Computed values

ordered In<sub>0.5</sub>Ga<sub>0.5</sub>Te<sub>0.25</sub>Se<sub>0.25</sub>S<sub>0.5</sub> (Cm) by DFT (LDA) -> formation energy -0.50 eV/atom
Ba10CaLa (I4/mmm) by DFT-PBEsol -> formation energy 0.05 eV/atom
Mg7BeSe8 (P3m1) by PET-OMat-S+D3(BJ) (machine-learned potential) -> formation energy -1.15 eV/atom
MnP-type platinum silicide by r2SCAN+SOC -> formation energy -0.66 eV/atom [measured: formation enthalpy = -120 kJ/mol (298.15 K)]
Ag3 As2 Au1 Ba4 P2 (Imm2) by PET-OMat-S (machine-learned potential) -> formation energy -0.79 eV/atom
Cs2 S8 Zn3 Zr2 (P-1) by DFT-PBEsol -> formation energy -1.20 eV/atom
Bi1 La6 P1 Se4 (C2/m) by DFT-PBEsol -> formation energy -1.79 eV/atom
Br6 Mn1 Pt1 (R-3) by DFT-r2SCAN (remark: not the ground state) -> formation energy -0.75 eV/atom
ordered MgS<sub>0.6</sub>Se<sub>0.4</sub> (Cm) by MACE-MPA-0 (machine-learned potential) -> formation energy -1.35 eV/atom
Sc2InAlN4 (P4mm) by WC (remark: doubtful: it includes the strain energy of another functional's geometry) -> formation energy -1.21 eV/atom
As1 Au1 Li2 (Cmcm) by DFT-HSE06 (remark: doubtful: it includes the strain energy of another functional's geometry) -> formation energy -0.63 eV/atom
ordered Zn<sub>0.2</sub>Hg<sub>0.8</sub>Se (I-4) by DFT-r2SCAN -> formation energy -0.37 eV/atom